Computed values

Compound  Space group  System  Theory  Remark  Result  experimental value
rhombohedral ordered Ge0.5Si3.5C  R3m  -1.5% (11-20) biaxial strain  r²SCAN  -  cell length a 3.541 Å; c lattice constant 43.81 Å; density ρ 3.034 g cm⁻³; average distance from each atom to its closest neighbor 2.101 Å; minimum first-shell distance around Ge 1.977 Å; largest Ge–ligand distance in the first coordination shell 2.152 Å  -
cubic TiTaNbCo  F-43m  keeping the TiTaMoCo lattice  GGA-PBEsol  -  magnetization M 0.00 μ_B/atom  -
trigonal Hf3CoNi2Si3  P3m1  -  SevenNet-0 (machine-learned potential)  -  bulk modulus B 153 GPa  -
grattarolaite (Fe3PO7)  -  -  GGA-PBEsol  not the ground state  largest single-site spin moment (m_max) 4.038 Bohr magnetons  ordered moment 4.14 μB (rhombohedral, for Fe, neutron powder diffraction)
hexagonal V4PbC2As  P-6m2  -  PET-OMat-S (machine-learned potential)  -  elastic constant C44 79.75 GPa; ν_VRH 0.250; longitudinal sound speed in the polycrystalline material 5.713 km/s; shear sound speed (polycrystalline) 3.298 km/s; elastic Debye temperature θD 461.6 K  -
monoclinic C7H8Se  P2_1  -  PBEsol+D3(BJ)  -  calculated bandgap energy 3.01 eV  -
Lu3AlO6  Cmc21  -  r²SCAN  -  V/N 12.4 Å³ per atom  -
tetragonal Sc3Rh2Pt  P4/mmm  -1% (001) biaxial strain  LDA  doubtful: the k-mesh, or the interpolation on it, may be too coarse  average DOS within approximately ±0.2 eV of the Fermi level 0.450 states/eV per atom; strain energy 2.571 meV/atom; ⟨σ∥⟩ (tension positive) -2.422 GPa  -
monoclinic ordered MgHf0.5Zr0.5N2  P2/m  +2% (001) biaxial strain  PET-OMAD-S+D3(BJ) (machine-learned potential)  -  strain energy 11.82 meV/atom; ⟨σ∥⟩ (tension positive) 8.463 GPa  -
trigonal RaP2O6  P-31m  -  r²SCAN  -  electron band mass 0.51 mₑ  -
monoclinic C6H4ClNO  P2_1  +2% (100) biaxial strain, out-of-plane dimension fixed  mTASK  -  calculated min. direct gap 1.504 eV  -
MgTiCdGa  Pmmm  -1.5% biaxial strain in the (010) plane  LDA+SOC  -  average DOS within approximately ±0.2 eV of the Fermi level 0.489 states/eV per atom; Fermi velocity averaged over the Fermi surface 4.147 10⁵ m/s  -
cubic Y2Ni2O7  Fd-3m  -  BEEF-vdW  -  ν_VRH 0.268; longitudinal sound speed in the polycrystalline material 7.458 km/s; shear sound speed (polycrystalline) 4.197 km/s; elastic Debye temperature θD 620.7 K  -
cubic NbIr3  Pm-3m  -  HSE06  -  average DOS within approximately ±0.2 eV of the Fermi level 0.237 states/eV per atom; Fermi velocity averaged over the Fermi surface 8.210 10⁵ m/s; G_VRH 242.7 GPa; Hill-averaged Young's modulus 593.4 GPa; elastic constant C11 608.7 GPa; elastic constant C12 230.3 GPa  -
monoclinic Ti2NbMoSe8  Cm  -  r2SCAN+rVV10  -  magnetization M 0.18 μ_B/atom  -
cubic Co2AgS4  Fd-3m  -  SevenNet-0 (machine-learned potential)  -  G_VRH 23.18 GPa; Hill-averaged Young's modulus 64.40 GPa; elastic constant C11 118.0 GPa; elastic constant C12 86.18 GPa; elastic constant C44 29.81 GPa; ν_VRH 0.389  -
monoclinic FeMoSe4  P2/c  -  PET-OMat-S (machine-learned potential)  -  formation enthalpy -0.28 eV/atom  -
hexagonal PtTe2  P6_3mc  -  MACE-MPA-0 (machine-learned potential)  doubtful: it includes the strain energy of another functional's geometry  energy relative to the 1T phase 18.41 meV/atom  -
trigonal ordered Rb0.5Cs2.5As  P3m1  -  LDA  -  average DOS within approximately ±0.2 eV of the Fermi level 0.405 states/eV per atom  -
rhombohedral Mg4RhPd2Ag  R-3m  -  SCAN  -  average DOS within approximately ±0.2 eV of the Fermi level 0.404 states/eV per atom  -
tetragonal Pd2AuAl  P4/mmm  -  AM05  -  elastic constant C13 155.4 GPa; elastic constant C33 195.1 GPa; elastic constant C44 85.44 GPa; ν_VRH 0.361; longitudinal sound speed in the polycrystalline material 4.417 km/s; shear sound speed (polycrystalline) 2.062 km/s  -
KNbO3  Amm2  at 7.5 GPa  mTASK  doubtful  harmonic mean of the directional hole effective masses 1.467 mₑ  -
Ir2Rh4Al3Ga3  Pmmm  +0.8% uniaxial strain along [100]  CHGNet 0.3.0 (machine-learned potential)  -  strain energy 0.166 meV/atom; uniaxial stress (+ tensile, − compressive) 0.406 GPa  -
monoclinic AgCd2SbSe4  Cm  -  PET-OMat-S (machine-learned potential)  without LO-TO splitting  highest optical phonon frequency at Γ 197 cm-1  -